Computed values

Calculations on AgZnGaS3 in Cm with HSE06 yield a 300 K lattice thermal conductivity (LTC) along a from the Peierls–Boltzmann equation using HSE06 of 3.44 W/mK, a κ_lat along the b axis at room temperature from the phonon Boltzmann equation in HSE06 of 4.42 W/mK, a lattice thermal conductivity along the c axis at room temperature (BTE, HSE06) of 3.50 W/mK, a phonon mean-free-path at a normalised accumulated thermal conductivity of 0.5 at room temperature (Peierls–Boltzmann equation, HSE06) of 170.5 nm, a mean lattice contribution to the thermal conductivity at room temperature with all elements monoisotopic (Boltzmann equation, HSE06) of 3.89 W/mK and a 4ph share of the total scattering rate of heat-carrying phonons at room temperature (HSE06 phonon BTE) of 25.1 %. Calculations on MgGa₂SiN₄ in I4̄2m with HSE06 yield a 300 K lattice thermal conductivity (LTC) along a from the Peierls–Boltzmann equation using HSE06 of 90.14 W/mK, a κ_lat along the b axis at room temperature from the phonon Boltzmann equation in HSE06 of 90.14 W/mK, a lattice thermal conductivity along the c axis at room temperature (BTE, HSE06) of 81.98 W/mK, a phonon mean-free-path at a normalised accumulated thermal conductivity of 0.5 at room temperature (Peierls–Boltzmann equation, HSE06) of 284.7 nm, a mean lattice contribution to the thermal conductivity at room temperature with all elements monoisotopic (Boltzmann equation, HSE06) of 93.40 W/mK and a 4ph share of the total scattering rate of heat-carrying phonons at room temperature (HSE06 phonon BTE) of 2.0 %. Calculations on Mg₄V₂O₉ in P3̄c1 with HSE06 yield a 300 K lattice thermal conductivity (LTC) along a from the Peierls–Boltzmann equation using HSE06 of 4.56 W/mK, a κ_lat along the b axis at room temperature from the phonon Boltzmann equation in HSE06 of 4.56 W/mK, a lattice thermal conductivity along the c axis at room temperature (BTE, HSE06) of 5.42 W/mK, a phonon mean-free-path at a normalised accumulated thermal conductivity of 0.5 at room temperature (Peierls–Boltzmann equation, HSE06) of 22.4 nm, a mean lattice contribution to the thermal conductivity at room temperature with all elements monoisotopic (Boltzmann equation, HSE06) of 4.87 W/mK and a 4ph share of the total scattering rate of heat-carrying phonons at room temperature (HSE06 phonon BTE) of 13.1 %. Calculations on CaGe₄O₉ in C2 with HSE06 yield a 300 K lattice thermal conductivity (LTC) along a from the Peierls–Boltzmann equation using HSE06 of 4.10 W/mK, a κ_lat along the b axis at room temperature from the phonon Boltzmann equation in HSE06 of 3.14 W/mK, a lattice thermal conductivity along the c axis at room temperature (BTE, HSE06) of 7.77 W/mK, a phonon mean-free-path at a normalised accumulated thermal conductivity of 0.5 at room temperature (Peierls–Boltzmann equation, HSE06) of 22.9 nm, a mean lattice contribution to the thermal conductivity at room temperature with all elements monoisotopic (Boltzmann equation, HSE06) of 4.79 W/mK and a 4ph share of the total scattering rate of heat-carrying phonons at room temperature (HSE06 phonon BTE) of 5.5 %. With HSE06, we obtain for Si3As4 in P-43m a 300 K lattice thermal conductivity (LTC) along a from the Peierls–Boltzmann equation using HSE06 of 19.18 W/mK, a κ_lat along the b axis at room temperature from the phonon Boltzmann equation in HSE06 of 19.18 W/mK, a lattice thermal conductivity along the c axis at room temperature (BTE, HSE06) of 19.18 W/mK, a phonon mean-free-path at a normalised accumulated thermal conductivity of 0.5 at room temperature (Peierls–Boltzmann equation, HSE06) of 85.4 nm, a mean lattice contribution to the thermal conductivity at room temperature with all elements monoisotopic (Boltzmann equation, HSE06) of 19.46 W/mK and a 4ph share of the total scattering rate of heat-carrying phonons at room temperature (HSE06 phonon BTE) of 5.0 %. Calculations on inverse spinel NiGa₂O₄ in Imma with HSE06 (remark: without scattering by spins) yield a 300 K lattice thermal conductivity (LTC) along a from the Peierls–Boltzmann equation using HSE06 of 34.95 W/mK, a κ_lat along the b axis at room temperature from the phonon Boltzmann equation in HSE06 of 34.81 W/mK, a lattice thermal conductivity along the c axis at room temperature (BTE, HSE06) of 35.74 W/mK, a mean lattice contribution to the thermal conductivity at room temperature with all elements monoisotopic (Boltzmann equation, HSE06) of 35.71 W/mK and a κL along the highest-κL direction (BTE, HSE06, 300 K) of 35.74 W/mK. Experiment gives NiGa2O4 (alloy, Fd-3m) a thermal conductivity of 9 W/(m K) (film, 50 nm, 295 K, time-domain thermoreflectance). With HSE06, we obtain for wurtzite-derived orthorhombic ZnSnN₂ in Pna2₁ a 300 K lattice thermal conductivity (LTC) along a from the Peierls–Boltzmann equation using HSE06 of 45.64 W/mK, a κ_lat along the b axis at room temperature from the phonon Boltzmann equation in HSE06 of 44.21 W/mK, a lattice thermal conductivity along the c axis at room temperature (BTE, HSE06) of 47.66 W/mK, a phonon mean-free-path at a normalised accumulated thermal conductivity of 0.5 at room temperature (Peierls–Boltzmann equation, HSE06) of 276.8 nm, a mean lattice contribution to the thermal conductivity at room temperature with all elements monoisotopic (Boltzmann equation, HSE06) of 52.85 W/mK and a 4ph share of the total scattering rate of heat-carrying phonons at room temperature (HSE06 phonon BTE) of 4.6 %. Calculations on Ho₂TeSe₂ in Immm with HSE06 yield a 300 K lattice thermal conductivity (LTC) along a from the Peierls–Boltzmann equation using HSE06 of 3.85 W/mK, a κ_lat along the b axis at room temperature from the phonon Boltzmann equation in HSE06 of 3.63 W/mK, a lattice thermal conductivity along the c axis at room temperature (BTE, HSE06) of 2.14 W/mK, a phonon mean-free-path at a normalised accumulated thermal conductivity of 0.5 at room temperature (Peierls–Boltzmann equation, HSE06) of 20.7 nm, a mean lattice contribution to the thermal conductivity at room temperature with all elements monoisotopic (Boltzmann equation, HSE06) of 3.24 W/mK and a 4ph share of the total scattering rate of heat-carrying phonons at room temperature (HSE06 phonon BTE) of 23.4 %. Calculations on ordered Ga₀.₅Al₀.₅O in R3̄m with HSE06 yield a 300 K lattice thermal conductivity (LTC) along a from the Peierls–Boltzmann equation using HSE06 of 44.17 W/mK, a κ_lat along the b axis at room temperature from the phonon Boltzmann equation in HSE06 of 44.17 W/mK, a lattice thermal conductivity along the c axis at room temperature (BTE, HSE06) of 23.37 W/mK, a phonon mean-free-path at a normalised accumulated thermal conductivity of 0.5 at room temperature (Peierls–Boltzmann equation, HSE06) of 40.4 nm, a mean lattice contribution to the thermal conductivity at room temperature with all elements monoisotopic (Boltzmann equation, HSE06) of 37.73 W/mK and a 4ph share of the total scattering rate of heat-carrying phonons at room temperature (HSE06 phonon BTE) of 15.5 %. Calculations on AgZn₂InTe₄ in I4̄2m with HSE06 yield a 300 K lattice thermal conductivity (LTC) along a from the Peierls–Boltzmann equation using HSE06 of 4.30 W/mK, a κ_lat along the b axis at room temperature from the phonon Boltzmann equation in HSE06 of 4.30 W/mK, a lattice thermal conductivity along the c axis at room temperature (BTE, HSE06) of 4.23 W/mK, a phonon mean-free-path at a normalised accumulated thermal conductivity of 0.5 at room temperature (Peierls–Boltzmann equation, HSE06) of 129.5 nm, a mean lattice contribution to the thermal conductivity at room temperature with all elements monoisotopic (Boltzmann equation, HSE06) of 4.32 W/mK and a 4ph share of the total scattering rate of heat-carrying phonons at room temperature (HSE06 phonon BTE) of 19.4 %. Calculations on Ti₂O(PO₄)₂ in C2/m with HSE06 yield a 300 K lattice thermal conductivity (LTC) along a from the Peierls–Boltzmann equation using HSE06 of 4.21 W/mK, a κ_lat along the b axis at room temperature from the phonon Boltzmann equation in HSE06 of 8.08 W/mK, a lattice thermal conductivity along the c axis at room temperature (BTE, HSE06) of 3.68 W/mK, a phonon mean-free-path at a normalised accumulated thermal conductivity of 0.5 at room temperature (Peierls–Boltzmann equation, HSE06) of 22.3 nm, a mean lattice contribution to the thermal conductivity at room temperature with all elements monoisotopic (Boltzmann equation, HSE06) of 5.39 W/mK and a 4ph share of the total scattering rate of heat-carrying phonons at room temperature (HSE06 phonon BTE) of 14.2 %. Calculations on Ba₂GeP₂ in P2₁/c with HSE06 yield a 300 K lattice thermal conductivity (LTC) along a from the Peierls–Boltzmann equation using HSE06 of 1.70 W/mK, a κ_lat along the b axis at room temperature from the phonon Boltzmann equation in HSE06 of 1.77 W/mK, a lattice thermal conductivity along the c axis at room temperature (BTE, HSE06) of 1.89 W/mK, a phonon mean-free-path at a normalised accumulated thermal conductivity of 0.5 at room temperature (Peierls–Boltzmann equation, HSE06) of 32.3 nm, a mean lattice contribution to the thermal conductivity at room temperature with all elements monoisotopic (Boltzmann equation, HSE06) of 1.81 W/mK and a 4ph share of the total scattering rate of heat-carrying phonons at room temperature (HSE06 phonon BTE) of 6.2 %.